First-principles data

With TPSSh, we obtain for YAgSe2 [C2/m] (-3% biaxial strain in the (100) plane) a computed VBM–CBM gap of 2.1 eV. Calculations on Nb4CoPt3Al4 [Pm] (-2.4% uniaxial strain along [010]) with DFT-PBEsol yield a computed VBM–CBM gap of 0.0 eV. Calculations on In₂BP₂As [#8] with N12-SX yield a computed VBM–CBM gap of 0.8 eV. Calculations on GaMg₃N₃ [#194] with r²SCANh yield a computed VBM–CBM gap of 1.1 eV. With sX-LDA, we obtain for InBaP [#194] a computed VBM–CBM gap of 0.0 eV. With HSE03, we obtain for USbTe [#139] a computed VBM–CBM gap of 0.0 eV. Measurements on USbTe (P4/nmm) find a band gap of 0 eV (a metal, no gap). With DFT-HSE06, we obtain for MgSiO3 [P21/c] (+1% biaxial strain in the (100) plane) a computed VBM–CBM gap of 6.7 eV. As measured, unstrained MgSiO3 (enstatite, Pbca) has a band gap of 8.8 eV (300 K, normal-incidence specular reflectance). With sX-LDA, we obtain for B₆NP₄As [#156] a computed VBM–CBM gap of 0.7 eV. Calculations on Ni₉Pt [#187] (magnetic ordering: ferromagnetic) with DFT-r2SCAN yield a computed VBM–CBM gap of 0.0 eV. With B3LYP, we obtain for anatase (titanium dioxide) ((001) plane strained biaxially by -1%) a computed VBM–CBM gap of 4.1 eV. As measured, unstrained TiO2 (anatase, I41/amd) has a band gap of 3.2 eV. Calculations on TaPb₂ScO₆ [#127] (-2% [100] uniaxial strain) with DFT-PBEsol yield a computed VBM–CBM gap of 1.7 eV. With OFR2, we obtain for Ni₄TaZrTe₆ [#6] a computed VBM–CBM gap of 0.0 eV. Calculations on RhFeTiGe [#216] with DFT-r2SCAN yield a computed VBM–CBM gap of 0.0 eV. With DFT-HSE06, we obtain for AlRh₃Pt [#44] a computed VBM–CBM gap of 0.0 eV. Calculations on ordered Mg₀.₅Cd₀.₅TlF₃ [#123] (at 3 gigapascals) with MS2 yield a computed VBM–CBM gap of 3.5 eV. Calculations on KGeP [#186] with evGW0@r²SCAN yield a computed VBM–CBM gap of 1.7 eV. With DFT-PBEsol, we obtain for MnFe3 [R-3m] (+1.2% uniaxial strain along [0001]) a computed VBM–CBM gap of 0.0 eV. With DFT-HSE06, we obtain for FeCuBr₂I₂ [#1] (+2% biaxial (010) strain at constant perpendicular cell length) a computed VBM–CBM gap of 2.0 eV. With DFT-r2SCAN, we obtain for TlHgN₃O₆ [#146] a computed VBM–CBM gap of 1.7 eV. With PBE0, we obtain for ordered Sn₂PbS₀.₅Te₂.₅ [#156] (-3% [112̄0] uniaxial strain) (remark: doubtful: the cells may differ in a second way, such as a distortion that only some of them made, so their differences needn't come from the stated change) a computed VBM–CBM gap of 0.9 eV. With DFT-HSE06, we obtain for Ga7N2P5 [I-4m2] (+1.5% uniaxial strain along [001]) a computed VBM–CBM gap of 1.1 eV. With DFT-HSE06, we obtain for LuScH4F2 [I4/mmm] a computed VBM–CBM gap of 3.9 eV. With r²SCAN+D3(BJ), we obtain for C₆H₁₄AgN₄O₁₂ [#2] (+2% biaxial (001) strain at constant perpendicular cell length) a computed VBM–CBM gap of 0.0 eV. With DFT-PBEsol, we obtain for AlRh₃Ni₃Ru [#160] a computed VBM–CBM gap of 0.0 eV.